Simulation summary

formula  symmetry  case  experimental value  method  mean atomic volume [Å³ per atom]
AgFe(CO3)2  R-3  -  -  r2SCANh  10.8
Li3Be2B  R-3m  non-spin-polarized  -  r2SCAN  14.7
potassium disulfate (K2S2O7)  C2  -  K2S2O7 (C2/c): volume 14.95 Å³/atom (diffraction)  r2SCAN+rVV10  15.9
Co9P4  Pm-3m  -  -  r2SCAN  10.9
CsHP2O6  C2  -  -  r2SCAN  15.6
RbFeIO6  C2  -  -  r2SCAN+U  16.0
SrPbFeOsO6  P1  -  -  r2SCAN  12.3
SrRhSi3  I4mm  non-spin-polarized  -  PBE  18.4
calcite-type titanium borate  R-3c  -  volume 9.42 Å³/atom (diffraction)  PBE  9.6
NiMo2O7  R-3  -  -  r2SCAN+U  18.0
ScTaC2  P63/mmc  -  -  r2SCAN  11.7
strontium hydride (SrH2)  Fm-3m  -  SrH2 (Pnma): volume 14.93 Å³/atom (293 K, diffraction)  r2SCAN  16.8
SmZn5  P6/mmm  -  volume 17.68 Å³/atom (diffraction)  PBE  17.5
WFeSn  F-43m  -  -  r2SCAN+rVV10  16.5
Ni2AlSi  Pmc2_1  -  -  r2SCAN  12.3
Heusler Ni2TiGa  -  -  volume 12.71 Å³/atom (diffraction)  PBE  12.8
YBi3Fe4O12  Pm  -  -  r2SCAN+U  11.8
B3O4NH2  C2  -  -  HSE06  6.3
MnNi3CuGa  C2  -  -  r2SCAN  11.7
UW3B6  P-6m2  -  -  r2SCAN  10.3
Cs4Fe4O7F2  P-3  -  -  PBE  21.9
KEuMn2O6  P4/mmm  -  -  HSE06  10.6
Li2CoO3  C2/m  -  -  r2SCAN+U  8.0
PtTeCl  P2_1/c  -  -  r2SCAN+rVV10  25.0